Simulation summary

| formula | symmetry | case | functional | remark | result | measured |
|---|---|---|---|---|---|---|
| LaYO3 (lanthanum yttrium oxide) | P3m1 | substitutional N on the O site (site 7 of 9), 3.7% N doping | PBEsol | - | calculated largest Eg near the Fermi energy 3.177 eV; calculated gap between the highest occupied and lowest unoccupied levels 0.000 eV | - |
| Mo2S3Se | P-1 | substitutional W on the Mo site (next to 4 S and 2 Se), 1/8 substitution | HSE06@PBE | - | calculated largest Eg near the Fermi energy 1.207 eV; calculated gap between the highest occupied and lowest unoccupied levels 1.207 eV | Mo2S3Se (alloy, P63/mmc): optical gap = 1.79 eV (1 layer, photoluminescence) |
| ScInGa2O6 (scandium indium gallium oxide) | R3 | substitutional Al on the Ga site (site 1 of 2), 1/8 substitution | optB88-vdW | - | calculated largest Eg near the Fermi energy 2.906 eV; calculated gap between the highest occupied and lowest unoccupied levels 2.906 eV | - |
| InGa3S4 | P3m1 | - | PBE+D3(BJ) | - | calculated largest Eg near the Fermi energy 1.209 eV; calculated gap between the highest occupied and lowest unoccupied levels 1.209 eV | - |
| Ge5Si9 | R3m | substitutional As on the Ge site (site 1 of 5), 1/15 substitution | GFN1-xTB (tight binding) | - | calculated largest Eg near the Fermi energy 0.268 eV; calculated gap between the highest occupied and lowest unoccupied levels 0.000 eV | - |
| PbFe2SnO6 (lead iron tin oxide) | R3 | substitutional Bi on the Pb site, 1/4 substitution | PBEsol | doubtful: the moment doesn't fit the electron count, so bands are partly filled on this k-mesh | calculated largest Eg near the Fermi energy 0.350 eV; calculated gap between the highest occupied and lowest unoccupied levels 0.000 eV | - |
| GaAlN2 (gallium aluminum nitride) | Cm | neutral N vacancy (site 3 of 6), supercell of 24 atoms | HSE06 | - | calculated largest Eg near the Fermi energy 2.608 eV; calculated gap between the highest occupied and lowest unoccupied levels 0.000 eV | - |
| Ba2LaNbO6 (barium lanthanum niobium oxide) | C2/m | neutral La vacancy, supercell of 40 atoms | r²SCAN | - | calculated largest Eg near the Fermi energy 2.474 eV; calculated gap between the highest occupied and lowest unoccupied levels 0.000 eV | - |
| GeSi3O8 | Pmmm | - | PBE | - | calculated largest Eg near the Fermi energy 3.571 eV; calculated gap between the highest occupied and lowest unoccupied levels 3.571 eV | - |
| InGa5P2As4 | P3m1 | neutral Ga vacancy (site 3 of 5), 36-atom cell | r²SCAN | - | calculated largest Eg near the Fermi energy 0.424 eV; calculated gap between the highest occupied and lowest unoccupied levels 0.000 eV | - |
| Al3As2Sb | Cm | - | HSE06@PBE | - | calculated largest Eg near the Fermi energy 1.912 eV; calculated gap between the highest occupied and lowest unoccupied levels 1.912 eV | - |
| intermetallic NaBaBi | P31m | - | HSEsol | - | calculated largest Eg near the Fermi energy 0.927 eV; calculated gap between the highest occupied and lowest unoccupied levels 0.927 eV | - |
| GeSi4 | Cm | - | revTPSS | - | calculated largest Eg near the Fermi energy 0.500 eV; calculated gap between the highest occupied and lowest unoccupied levels 0.500 eV | Si0.8Ge0.2 (alloy, amorphous): optical gap = 1.62 eV (film, hydrogenated (a-Si1-xGex:H), glow discharge) |
| Mg2CdZnTe4 (magnesium cadmium zinc telluride) | P3m1 | - | HSE06 | - | calculated largest Eg near the Fermi energy 2.089 eV; calculated gap between the highest occupied and lowest unoccupied levels 2.089 eV | - |
| CsRbLiInCl6 | F-43m | - | HSE06@PBE | - | calculated largest Eg near the Fermi energy 4.340 eV; calculated gap between the highest occupied and lowest unoccupied levels 4.340 eV | - |
| Cu2O | Pn-3m | - | PBEsol | - | calculated largest Eg near the Fermi energy 0.550 eV; calculated gap between the highest occupied and lowest unoccupied levels 0.550 eV | band gap = 2.1 eV (direct) |
| Mg2CdZnS2O2 | Pm | substitutional N on the O site (next to 2 Mg), 12.5% N doping | PBEsol | doubtful | calculated largest Eg near the Fermi energy 0.818 eV | - |
| ferroelectric LiTaO3 | R3c | substitutional N on the O site, 4.17% N doping | HSE06@PBE | - | calculated largest Eg near the Fermi energy 2.259 eV; calculated gap between the highest occupied and lowest unoccupied levels 1.954 eV; total magnetic moment per cell 1 Bohr magnetons; largest atomic spin magnetic moment 0.261 Bohr magnetons | undoped LiTaO3 (R3c): band gap = 4.8 eV (powder, UV-vis diffuse reflectance) |
| B6P5As | Cm | - | HSE06@PBE | - | calculated largest Eg near the Fermi energy 1.875 eV; calculated gap between the highest occupied and lowest unoccupied levels 1.875 eV | - |
| ZrSnSe4 (zirconium tin selenide) | - | neutral antisite Se on the Sn sublattice in a sheet, supercell of 36 atoms | r²SCAN | - | calculated largest Eg near the Fermi energy 0.266 eV; calculated gap between the highest occupied and lowest unoccupied levels 0.266 eV | - |
| Li7TaO6 (lithium tantalum oxide) | R3 | substitutional Ni on the Li site (site 3 of 3), 14.3% Ni doping | LDA | - | calculated largest Eg near the Fermi energy 0.868 eV; calculated gap between the highest occupied and lowest unoccupied levels 0.000 eV | - |
| rhombohedral Al4C3 | - | substitutional Cd on the Al site (site 2 of 2), 1/16 substitution | PBE | - | calculated largest Eg near the Fermi energy 1.965 eV; calculated gap between the highest occupied and lowest unoccupied levels 0.000 eV | undoped Al4C3 (R-3m): band gap = 2.3 eV (single crystal, optical absorption) |
| In4GaAlP6 (indium gallium aluminum phosphide) | Pm | substitutional As on the P site (next to 2 Ga and 2 In), 1/12 substitution | HSE06@PBE | - | calculated largest Eg near the Fermi energy 1.454 eV; calculated gap between the highest occupied and lowest unoccupied levels 1.454 eV | - |
| γ-HMnO2 | P21/c | - | HSEsol | - | calculated largest Eg near the Fermi energy 3.124 eV; calculated gap between the highest occupied and lowest unoccupied levels 3.124 eV; largest atomic spin magnetic moment 3.275 Bohr magnetons | - |